Computed values

Calculations on GaCr2C (space group P63/mmc, No. 194) with r2SCANh yield a V/N of 12.1 Å³/atom.
Calculations on Fe2B2O5 (space group P-1, No. 2) (structure optimized with r2SCAN+U) with PBE0 yield a calculated minimum vertical gap between the valence and conduction bands of 4.43 eV. In experiments on it, the band gap is 3.6 eV (absorption edge from diffuse reflectance).
Calculations on ZnCaOS (space group P63mc, No. 186) with rev-vdW-DF2 yield a heat of formation of -2.00 eV atom⁻¹.
Calculations on BaHgS2 (space group Pmc21) (on the r2SCAN+rVV10 structure) with G₀W₀@r2SCAN, plus r2SCAN's shift by spin-orbit coupling yield a calculated E_gap of 2.21 eV.
With r2SCAN+D3, we obtain for cuprostibite (Cu2Sb) a heat of formation of 0.03 eV atom⁻¹. Measurements on Cu2Sb (P4/nmm) find a formation enthalpy of -2.75 kcal/mol, or -0.0398 eV/atom.
With vdW-DF-cx, we obtain for Nd2Te3 (space group Pnma, No. 62) a V/N of 31.6 Å³/atom. Measurements on it find a volume of 31.72 Å³/atom (153 K, diffraction).
With vdW-DF2, we obtain for KH3Se2O6 (space group Pbcn, No. 60) a V/N of 14.1 Å³/atom.
Calculations on PtCe (space group Cmcm, No. 63) with AM05 yield a V/N of 22.5 Å³/atom. In experiments on it, the volume is 23.78 Å³/atom (diffraction).
Calculations on orthorhombic ZnSb (space group Pbca, No. 61) with HSE06 hybrid DFT yield an effective isotropic shear modulus μ of 34.0 GPa, a Young's modulus (isotropic average) of 84.1 GPa, an isotropic transverse contraction ratio of 0.238, a single-crystal elastic constant C11 of 96.4 GPa, a single-crystal elastic constant C12 of 32.1 GPa and a single-crystal elastic constant C13 of 30.9 GPa. In the lab, it shows a shear modulus of 30.6 GPa (polycrystal, 295 K, from ultrasonic speeds and density), a Young's modulus of 80.6 GPa (single crystal, 300 K, Hill average of ultrasonic elastic constants) and a Poisson's ratio of 0.253 (single crystal, 300 K, Hill average of ultrasonic elastic constants).
With vdW-DF-cx, we obtain for B20 MnSi a magnetization M of 0.47 μ_B/atom. Experiment gives it a saturation moment per atom of 0.2 μB (cubic B20, single crystal, SQUID magnetometry).
With QSGW with the vertex, we obtain for BaB6 (space group Pm-3m, No. 221) (structure from HSE06 relaxation) a calculated minimum vertical gap between the valence and conduction bands of 0.71 eV.
With SCAN, we obtain for CrSb2 (space group Pnnm) a calculated E_gap of 0.00 eV. Experimentally, CrSb2 (Pnnm) has a band gap of 0.14 eV (orthorhombic marcasite, electrical resistivity).
With vdW-DF3-opt2, we obtain for Heusler GaTiNi2 (space group Fm-3m, No. 225) a magnetization M of 0.00 μ_B/atom.
Calculations on NbRh3 (space group Pm-3m) with PBE+D3 yield a heat of formation of -0.55 eV atom⁻¹.
With SCAN, we obtain for AlN a V/N of 10.3 Å³/atom. In the lab, AlN (P63mc) shows a volume of 10.43 Å³/atom (diffraction).
Calculations on cubic NiO with revPBE yield a V/N of 9.4 Å³/atom. When it is measured, the volume is 9.11 Å³/atom (diffraction).
With PBE0, we obtain for rhombohedral Sb (space group R-3m) an effective isotropic shear modulus μ of 26.8 GPa, a Young's modulus (isotropic average) of 64.8 GPa, an isotropic transverse contraction ratio of 0.207, a single-crystal elastic constant C11 of 103 GPa, a single-crystal elastic constant C12 of 30.1 GPa and a single-crystal elastic constant C13 of 21.3 GPa. When it is measured, the shear modulus is 20 GPa (trigonal), the Young's modulus is 77.47 GPa, the Poisson's ratio is 0.33 (rhombohedral, polycrystal, derived from measured elastic moduli), the C11 is 101.3 GPa (single crystal, 295 K), the C12 is 32.2 GPa (α-As type) and the C13 is 26.4 GPa (single crystal, 298 K).
Calculations on In3La (space group Pm-3m, No. 221) with RPBE yield a unit cell dimension a of 4.854 angstrom. As measured, it has a = 4.732 Å.
Calculations on KCN (space group Pmmn, No. 59) with r2SCAN0, Reuss's bound, as under hydrostatic pressure yield a compression modulus of 17 GPa. In the lab, KCN (NaCl type, Fm-3m) shows a bulk modulus of 14.3 GPa.
With AM05, we obtain for zinc-blende InP (space group F-43m) a P-wave velocity of 4.80 km s⁻¹, a transverse sound velocity vt of 2.65 km s⁻¹ and a Debye temperature θD of 296 K. Experimentally, it has a longitudinal speed of sound of 5.13 km/s (zincblende, 300 K), a transverse speed of sound of 3.1 km/s (zincblende, 300 K) and a Debye temperature of 321 K.
Calculations on K2NiF4-type RuSr2O4 with r2SCAN+rVV10 yield a spin contribution to the Ru magnetic moment of 1.07 μB.
With AFQMC, we obtain for HgSO4 (space group Pmn21, No. 31) (at the r²SCAN equilibrium geometry) a crystal cohesive energy of 3.56 eV atom⁻¹.
Calculations on h-InTbO3 with DFT (PBEsol) yield a heat of formation of -2.64 eV atom⁻¹.
With DFT-LDA, we obtain for NdGaO3 (space group Pnma) a highest vibrational frequency at Γ including longitudinal-transverse optical splitting of 696 cm⁻¹.
Calculations on ZnGdCsTe3 (space group Cmcm, No. 63) with DFT (PBE) yield a unit cell dimension a of 4.474 angstrom, a unit-cell edge length b of 17.351 angstrom and a length of lattice vector c of 11.853 angstrom. Experiment gives it a = 4.416, b = 16.715, c = 11.699 Å (153 K, diffraction, on the paper's own axes).
Calculations on SnNiZr half-Heusler with PBE0 yield a unit cell dimension a of 6.094 angstrom. In the lab, SnNiZr (F-43m) shows a = 6.109 Å (neutron powder diffraction).
Calculations on orthoferrite FeYbO3 (space group Pnma, No. 62) with B3LYP yield a V/N of 11.3 Å³/atom. When it is measured, the volume is 11.01 Å³/atom (diffraction).
With PBEsol, harmonic, on the crystal relaxed again in that, we obtain for cubic perovskite MgKF3 (remark: without LO-TO splitting) a highest optical phonon frequency at Γ of 461 cm⁻¹. Experiment gives it a highest zone-centre phonon of 456.7 cm⁻¹ (single crystal, infrared reflectivity at room temperature).
Calculations on Ir2EuSi2 (space group I4/mmm, No. 139) with AM05 yield a V/N of 16.6 Å³/atom. In experiments on it, the volume is 16.78 Å³/atom (diffraction).
With r2SCAN+D3, we obtain for ZnAl2O4 spinel (space group Fd-3m) (remark: of the electrons alone, at long wavelengths) an index of refraction (n) of 1.79 and an optical anisotropy Δn of 0.000. As measured, it has a refractive index of 1.805 (gahnite (spinel), at 589 nm, natural mineral).
With DFT (PBE), we obtain for PbCl2-type SnCl2 a V/N of 30.9 Å³/atom. As measured, it has a volume of 26.49 Å³/atom (diffraction).
Calculations on ceria (CeO2) (space group Fm-3m) (on the r2SCAN structure) with r2SCAN with spin-orbit coupling, by independent particles and with the shift to HSE06's gap, at long wavelengths yield an index of refraction (n) of 2.39 and an optical anisotropy Δn of 0.000. As measured, it has a refractive index of 2.4.